[LDA] rhombohedral zinc chloride ZnCl2 (R-3m, #166): computed band gap = 3.9 eV
[PET-OMat-S (machine-learned potential)] trigonal GaBP2 (P3m1, #156), -0.5% (0001) biaxial strain: volume = 16 Å³ per atom
[GGA-PBEsol] monoclinic aluminum tantalum oxide AlTaO4 (P2/c, #13): energy relative to the P-4m2 structure = -190.6 meV/atom
[PET-OMat-S (machine-learned potential)] cubic molybdenum nickel silicide MoNiSi (F-43m, #216): volume = 15 Å³ per atom
[GGA-PBE] rhombohedral cobalt oxide CoO (R-3m, #166): density of states within about 0.4 eV of the Fermi level = 0.993 states/eV per atom, largest spin moment on one atom = 2.372 μB [lab value: CoO (rock salt, Fm-3m): ordered moment 3.7 μB (for Co)]
[PET-OMat-S (machine-learned potential)] tetragonal intermetallic MnSn2 (I4/mcm, #140): formation energy = 0.0 eV per atom [lab value: formation enthalpy -27.4 kJ/mol (tetragonal, 298 K)]
[GGA-PBE] monoclinic Zn4SSe2Te (C2, #5): lattice constant a = 8.174 Å, lattice constant b = 11.53 Å, lattice constant c = 5.781 Å, density = 4.992 g/cm³, mean distance to the nearest neighbour = 2.449 Å
[optB86b-vdW] H-phase Ti2CS: density of states within about 0.2 eV of the Fermi level = 0.255 states/eV per atom
[GGA-PBEsol] hexagonal tantalum niobium carbide TaNbC2 (P-6m2, #187): volume = 13 Å³ per atom
[r²SCAN] tetragonal ZrGeO4 (I-4m2, #119), -1.5% (110) biaxial strain: volume = 12 Å³ per atom [lab value: unstrained ZrGeO4 (I41/a): volume 10.41 Å³/atom (diffraction)]
[GGA-PBE] tetragonal LaNaOS (P4/nmm, #129) (remark: doubtful: the pseudopotential, basis or grid may have caused an error): lowest optical phonon at the zone centre (negative if imaginary) = -328.6 cm⁻¹
[rigid-ion Morse (force field)] orthorhombic Si2GeO6 (C222, #21), -1% (010) biaxial strain: volume = 15 Å³ per atom
[PBE+D2] rhombohedral copper niobium oxide CuNbO3 (R3c, #161) (remark: doubtful: it includes the strain energy of another functional's geometry): formation energy = -2.0 eV per atom
[SevenNet-0 (machine-learned potential)] orthorhombic Al3BP2As2 (Pmm2, #25) (remark: without LO-TO splitting): highest zone-center phonon frequency = 614 cm⁻¹
[revPBE] trigonal zirconium tungsten niobium carbide ZrWNbC3 (P3m1, #156) (remark: doubtful: it includes the strain energy of another functional's geometry): formation energy = -0.5 eV per atom
[GFN1-xTB (tight binding)] molybdenum sulfide MoS2, 2D sheet, biaxial in-plane strain ε = -0.8%: lowest optical phonon at the zone centre (negative if imaginary) = 245.1 cm⁻¹